Simulation summary

Compound & Space group & Case & experiment & Method & Remark & Result \\
\hline
HfMo2Si6 & C222 & - & - & AM05 & doubtful: the average over energy may be far from the value at the Fermi level itself, and can even change the other way & density of states within about 0.2 eV of the Fermi level 0.290 states/eV per atom \\
gadolinium vanadate & P4/nbm & - & - & MGGAC & - & largest spin moment on one atom 6.789 μB \\
zinc-blende SiGe & F-43m & +1.5% biaxial strain in the (111) plane & - & Tersoff (force field) & - & volume 21.8 Å³/atom \\
VMoSi4 & C2/m & - & - & PET-OMAD-S (machine-learned potential) & without LO-TO splitting & highest zone-center phonon frequency 420 cm-1 \\
Ir3Co & Pm-3m & at the lattice parameters of Ir3Rh & - & LDA & doubtful & mean Fermi velocity 3.550 10⁵ m/s \\
MnIr7 & Fm-3m & - & - & HSE & not the ground state; doubtful; without LO-TO splitting & highest zone-center phonon frequency 249 cm-1 \\
MgZrRuAu & P4mm & - & - & GGA-PBEsol & without LO-TO splitting & highest zone-center phonon frequency 304 cm-1 \\
half-Heusler NbIrGe & - & - & - & WC & doubtful & hole mass (harmonic mean over directions) 0.670 m_e \\
hexagonal beryllium nitride & - & biaxially strained by +2.4% in the (0001) plane, cell otherwise fixed & Be3N2 (Ia-3): band gap = 3.8 eV (film, ellipsometry) & GLLB-SC & - & calculated smallest direct gap 7.031 eV \\
Zr3In & Pmmm & - & - & GGA-PBEsol & - & formation energy -0.22 eV/atom \\
Cd4SeTe3 & Cmmm & - & - & r²SCAN & - & volume 26.8 Å³/atom \\
ZrCuSn & P-6m2 & - & - & TM & - & volume 18.4 Å³/atom \\
Ga4P2AsSb & P3m1 & - & - & GGA-PBEsol & without LO-TO splitting & highest zone-center phonon frequency 357 cm-1 \\
InGaBP3 & P63mc & (0001) biaxial strain, ε = -1% & - & r²SCAN & - & energy relative to the unstrained cell 2.252 meV/atom; mean in-plane stress, positive in tension -1.927 GPa \\
Mg5ScPd3Zn3 & Imm2 & - & - & r²SCAN & - & density 5.640 g/cm³; mean distance to the nearest neighbour 2.758 Å; lattice constant a 4.571 Å; lattice constant b 13.66 Å; lattice constant c 6.431 Å; mean distance from Sc to its 8 nearest neighbours 2.792 Å \\
SnSe2O6 & P21/c & (100) biaxial strain, ε = -2.4% & - & r²SCANh & - & calculated smallest direct gap 5.192 eV \\
In3AsO4 & P63 & - & - & GGA-PBEsol & doubtful & mean electron effective mass 0.31 m_e \\
Ca2LaGaN & P4/mmm & - & - & LDA & doubtful: it includes the strain energy of another functional's geometry & formation energy -0.85 eV/atom \\
VMoF6 & R-3 & +0.75% uniaxial strain along [11-20] & - & HISS & - & volume 14.3 Å³/atom \\
WSTe & P-3m1 & - & - & HSE & - & calculated band gap 0.00 eV \\
ZrPd2Ga & Fm-3m & - & - & MS2 & - & density of states within about 0.2 eV of the Fermi level 0.648 states/eV per atom; mean Fermi velocity 3.944 10⁵ m/s \\
CdSc2ZrO & P4/mmm & - & - & MACE-MPA-0 (machine-learned potential) & - & volume 17.7 Å³/atom \\
CoAuAgIn2 & P3m1 & - & - & r²SCAN & - & density of states within about 0.2 eV of the Fermi level 0.431 states/eV per atom; spin polarisation near the Fermi level -22.92 %; largest spin moment on one atom 1.698 μB \\
KTlSSe & I212121 & - & - & HSE & - & calculated smallest direct gap 1.580 eV \\